First-principles data

DFT (r2SCAN) gives TaNbN (P4/nmm) a r2SCAN plasma frequency of 5.44 eV, a r2SCAN square-wire resistivity ρ (w = 8 nm, T = 300 K) of 25.6 uOhm cm, a ρph(77 K) from Ziman's formula with r2SCAN of 3.17 uOhm cm, a Drude mean free time of electrons at room temperature from the r2SCAN functional of 7.2 fs, a temperature coefficient of resistivity (TCR) due to electron-phonon scattering at room temperature, calculated with r2SCAN of 0.384 % per K and a ρ_max/ρ_min over crystal directions in r2SCAN of 5.33. r2SCAN+rVV10 gives YSF (P63/mmc, #194) a theoretical density of 3.96 g cm⁻³, an E_compound − E_competing phases of 69 meV/atom and a cohesion energy of 6.10 eV atom⁻¹. Measurements on it find a density of 3.93 g/cm³ (hexagonal β, 293 K, directly measured, not X-ray, direct density measurement). an independent-particle absorption spectrum (r2SCAN, shifted to HSE06's gap) predicts that orthorhombic MgGeN2 has a calculated absorption onset relative to the band gap of 0.07 eV, a birefringence at 589 nm of 0.026 and a RI at 589 nm of 2.14. DFT (r2SCAN) gives the (10-11) facet of Zn3Mg3Y2 (R3m, #160) a γ_surf of 1.17 J/m². DFT (r2SCAN) predicts that the (10-1) surface of Al2Te2O5(TeO3)2 (P1) (remark: perhaps lowered by a distortion) has a γ_surf of 0.55 J/m². DFT (r2SCAN) predicts that ZrHfO4 (P21/c, #14) has a max. principal κL (300 K, BTE, r2SCAN) of 17.10 W/m·K. DFT (r2SCAN) predicts that the (01-1) facet of ZrHf7O16 (P1, #1) has a γ_surf of 1.44 J/m². DFT (r2SCAN) predicts that ZrMg2 (C2/m, #12) has a calculated VBM–CBM gap of 0.00 eV. full matrix elements in PBEsol, on HSE06's bands gives zinc-blende AlSb a hole mobility calculated with full matrix elements of 540 cm2/V·s. DFT (r2SCAN) predicts that Tl2Se3 (C2/c, #15) has a volume per atom of 28.9 Å³ per atom. DFT (r2SCAN) predicts that the (110) facet of BiPtSc (F-43m, #216) has an electron work function of 3.85 eV. r2SCAN+U gives SrCu2O3 (Cmmm) a shear modulus G of 52 GPa and a Young's modulus of 134 GPa. DFT (r2SCAN) gives the (110) facet of Al3Ba2Si (Pmm2, #25) a γ_surf of 0.78 J/m². DFT (r2SCAN) gives ScSe2 (C2/m, #12) an aa component of the lattice thermal conductivity tensor at room temperature (BTE with r2SCAN force constants) of 2.80 W/m·K, a b-axis lattice thermal conductivity at room temperature from the Boltzmann transport equation with r2SCAN of 7.65 W/m·K, a phonon thermal conductivity along the c axis at room temperature from r2SCAN Boltzmann transport calculations of 6.70 W/m·K, a thermal-conductivity-weighted median phonon mean free path at room temperature from r2SCAN BTE calculations of 30.1 nm, a mean κ_lat at room temperature with no phonon–isotope scattering (r2SCAN phonon BTE) of 5.86 W/m·K and a r2SCAN BTE 4ph share of heat-carrying phonon scattering at room temperature of 8.3 %. DFT (r2SCAN) gives ZnAl4As4Se (R3m) an ε∞ (r2SCAN) of 7.85. DFT (r2SCAN) predicts that CoNiCuGe2 (P3m1) has a volume per atom of 13.1 Å³ per atom. DFT (r2SCAN) gives Co2La2Ge2N (C2/m, #12) a volume per atom of 18.2 Å³ per atom. r2SCAN+rVV10 gives MoLa6O12 (R-3, #148) a volume per atom of 15.8 Å³ per atom. DFT (r2SCAN) gives the (116) facet of GaIn2As3 (I-4m2, #119) a γ_surf of 0.59 J/m². r2SCANh gives SrO2 (I4/mmm, #139) a volume per atom of 13.8 Å³ per atom. Measurements on it find a volume of 13.76 Å³/atom (diffraction). rev-vdW-DF2 gives Pa2SrO6 (P-3m1, #164) a heat of formation of -3.75 eV atom⁻¹. r2SCAN+rVV10 predicts that the (11-23) facet of AlSc3O6 (R-3, #148) has a γ_surf of 1.74 J/m². hybrid DFT (HSE06) predicts that Rb2SiAs2 (Ibam, #72) has a heat of formation of -0.51 eV atom⁻¹. r2SCAN+rVV10 predicts that Al3Mg4 (P6/mmm, #191) has a volume per atom of 19.8 Å³ per atom.